Formula & Space group & Case & Method & Remark & Result & experiment \\
\hline
W3MoSe8 & P-6m2 & +0.5% biaxial strain in the (0001) plane & PBE+D3(BJ) & - & orientationally averaged effective hole mass (harmonic average) 0.847 mₑ; strain energy per atom 0.648 meV atom⁻¹; mean biaxial stress (tension positive) 1.128 GPa & - \\
ordered Ta1.5Nb0.5O5 & Cm & - & PBEsol0 & - & calculated lowest direct bandgap 3.984 eV & - \\
MoWCrN3 & P3m1 & - & r²SCAN+rVV10 & - & calculated E_gap 0.0 eV & - \\
Li2SrSnS4 & I-42m & at 1 GPa & DFT (PBEsol) & - & static dielectric constant 10 & - \\
defect chalcopyrite ZnGa2Se4 & - & biaxial ε∥ = +2%, (001) plane & HSE06@PBE & - & calculated lowest direct bandgap 2.112 eV & unstrained ZnGa2Se4 (defect chalcopyrite, I-4): band gap = 2.2 eV (298 K, approximate) \\
rhombohedral BaTiO3 & - & biaxial ε∥ = -1.6%, (0001) plane & DFT (PBE) & - & out-of-plane strain ε⊥ for the (0001) orientation 0.465 % & - \\
ordered GeS0.25Se0.5Te0.25 & Pm & -3% strain applied along the [010] axis & rev-vdW-DF2 & - & a-axis length 4.584 Å; b 3.805 Å; c-axis lattice parameter 11.09 Å; calculated density 5.222 g cm⁻³; average nearest-neighbor distance 2.551 Å; minimum first-shell distance around Se 2.584 Å & - \\
Co3PtSi4 & R3 & - & GFN1-xTB (tight binding) & - & softest optical mode frequency at q = 0 (negative if unstable) 93.05 1/cm & - \\
dhcp Al & P63/mmc & - & DFT (PBE) & without LO-TO splitting & ω_max(Γ) 314 1/cm & - \\
LiF & I4/mmm & - & r²SCAN+rVV10 & - & calculated lowest direct bandgap 8.095 eV & LiF (Fm-3m): band gap = 13.7 eV (single crystal, direct) \\
GeSiS2Se2 & C2 & - & DFT (PBEsol) & - & polycrystalline shear wave velocity 2.050 km s⁻¹; ΘD (elastic) 232.4 K & - \\
Co7Ni & Pmm2 & biaxial ε∥ = +1.5%, (001) plane & r2SCAN meta-GGA & - & average volume per atom 11 Å³ per atom & - \\
Zr3Al3C5 & P63/mmc & - & DFT (PBE) & - & a-axis length 3.356 Å; c-axis lattice parameter 27.69 Å; calculated density 5.098 g cm⁻³; average nearest-neighbor distance 2.150 Å & a = 3.347, c = 27.642 Å (powder, X-ray diffraction), density = 5.02 g/cm³ (ceramic) \\
Pb2SnS2Te & Imm2 & - & DFT (PBEsol) & - & heat of formation -0.4 eV per atom & - \\
InGaAlN3 & Cm & - & SevenNet-0 (machine-learned potential) & - & softest optical mode frequency at q = 0 (negative if unstable) 91.22 1/cm & - \\
ordered MoTiS3.5Se0.5 & P3m1 & - & PBE+D3(BJ) & - & calculated E_gap 0.0 eV & - \\